Compound, Symmetry, System, expt., Theory, Remark, Result
LaGa2Al4, Cmmm, -, -, r²SCAN, -, formation energy -0.32 eV per atom
In₂FeZr₆, P6̄2m, -, -, SevenNet-l3i5 (machine-learned potential), -, formation energy -0.25 eV per atom
KCsSe, R3̄m, -, -, r²SCAN, -, lowest optical phonon at the zone centre (negative if imaginary) 38.71 cm⁻¹; mean electronic relative permittivity 3.227; long-wavelength refractive index (mean over directions) 1.796; birefringence (extraordinary less ordinary index) -0.018
Na₂KSbSe₃S, Cm, -, -, GGA-PBEsol, -, volume 26.9 Å³ per atom
ZnHg₂Cd₂Se₅, R3m, -, -, GGA-PBEsol, -, shear modulus (Hill average) 16.13 GPa; Young's modulus (Hill average) 43.95 GPa; elastic constant C11 77.89 GPa; elastic constant C12 41.46 GPa; elastic constant C13 38.22 GPa; elastic constant C33 88.80 GPa
In₂GaAs₂Bi, Cm, -, -, GGA-PBEsol, -, volume 29.1 Å³ per atom
In₆Ni₂CuPd₃, R3̄, -, -, HSE, without LO-TO splitting, highest zone-center phonon frequency 210 cm⁻¹
ZrLa₂MgO₆, R3̄, lattice fixed to that of MgLa₂TiO₆, -, B3LYP, -, computed smallest direct gap 6.578 eV
IrLu, P6₃/mmc, +1.2% uniaxial strain parallel to [0001], -, HSE12s, -, computed band gap 0.00 eV
TaRbF₆, Fm3̄m, -, -, GGA-PBEsol, -, mean electronic relative permittivity 1.722; long-wavelength refractive index (mean over directions) 1.312; birefringence (extraordinary less ordinary index) 0.000; lowest optical phonon at the zone centre (negative if imaginary) 20.00 cm⁻¹
Hf2SiP3, P-4m2, -, -, MACE-MPA-0 (machine-learned potential), without LO-TO splitting, highest zone-center phonon frequency 284 cm⁻¹
BiSnIn₂Cu, P3m1, lattice fixed to that of AuIn₂SnBi, -, MACE-MPA-0 (machine-learned potential), -, lowest optical phonon at the zone centre (negative if imaginary) 38.88 cm⁻¹
Sc3Ni2Zn, P4/mmm, -2.4% biaxial strain in the (100) plane, -, BLYP, -, volume 16.7 Å³ per atom
InK₂H₅, P4/mmm, -, -, PBEsol+D3(BJ), -, elastic constant C13 11.18 GPa; elastic constant C33 72.49 GPa; elastic constant C44 13.98 GPa; Poisson's ratio (Hill average) 0.238; longitudinal speed of sound in a polycrystal 3.822 km/s; transverse speed of sound in a polycrystal 2.242 km/s
TiSn₂S₃Se₃, P3m1, -, -, r²SCAN+D3(BJ), -, formation energy -0.79 eV per atom
open-framework Si (Si24), Cmcm, -, "bulk modulus 91 GPa (powder, synchrotron X-ray diffraction in a diamond anvil cell)", PET-OMAD-S (machine-learned potential), -, bulk modulus 78 GPa
InNiCa₂, P4/mmm, -, -, r²SCAN, -, density of states within about 0.4 eV of the Fermi level 0.624 states/eV per atom; highest zone-centre vibration of the computed cell 208.8 cm⁻¹
reidite (ZrSiO₄), I4₁/a, +2.4% isotropic strain within the (001) plane, -, rigid-ion Morse (force field), -, lowest optical phonon at the zone centre (negative if imaginary) 228.2 cm⁻¹
SrBi2In2O7, R32, -, -, GGA-PBEsol, without LO-TO splitting, highest zone-center phonon frequency 746 cm⁻¹
ordered Sc₀.₇₅Ga₀.₂₅N, Cmmm, -, -, GGA-PBEsol, -, volume 10.8 Å³ per atom
FeVF₆, R3̄, -, -, HSE, without LO-TO splitting, highest zone-center phonon frequency 645 cm⁻¹
PbZnAg₂Te₄, I4̄2m, -, -, HSE, -, volume 33.2 Å³ per atom
Cu₂SrSiS₄, I4̄2m, -, "Cu2SrSiS4 (P3121): band gap 3.04 eV (powder, 295 K, diffuse reflectance)", HSE, -, computed band gap 2.56 eV
Lu₂S₂Te, Immm, -, -, GGA-PBEsol, -, highest zone-centre vibration of the computed cell 326.4 cm⁻¹